First-principles data

r2SCAN gives silicon carbide (space group P6_3mc) a volume of 10 A^3/atom. In the lab, SiC (R3m) shows a volume of 10.33 Å³/atom (diffraction).